Calculated properties

At the DFT (PBEsol) level, HgCd2SeTe2 [P3m1] (on the lattice of HgZn2SeTe2) shows a mean distance to the nearest neighbour of 2.611 Å and a mean distance from the Cd site to its 4 nearest neighbours of 2.617 Å.

At the DFT-LDA level, vacancy-ordered double perovskite Cs2TeI6 (-1% [111] uniaxial strain) shows an energy relative to the unstrained cell of 0.377 meV/atom and a uniaxial stress, positive in tension of -0.274 GPa.

According to SevenNet-l3i5 (machine-learned potential), the cesium zinc chloride Cs3ZnCl5 [I4/mcm] (+1.5% [100] uniaxial strain, lateral dimensions fixed) has an energy relative to the unstrained cell of 0.392 meV/atom and a uniaxial stress, positive in tension of 0.221 GPa.

Measurements on ZrN (Fm-3m) find a plasma energy of 8.07 eV (at room temperature, by spectroscopic ellipsometry, on an epitaxial film). At the DFT (PBE) level, rock-salt ZrN [Fm-3m] (2.5 GPa) shows a density of states within about 0.2 eV of the Fermi level of 0.338 states/eV per atom, a mean Fermi velocity of 10.07 10⁵ m/s, a Drude plasma energy (mean over directions) of 8.752 eV and a resistivity times mean free path, ρλ (mean over directions) of 6.712 10⁻¹⁶ Ω m².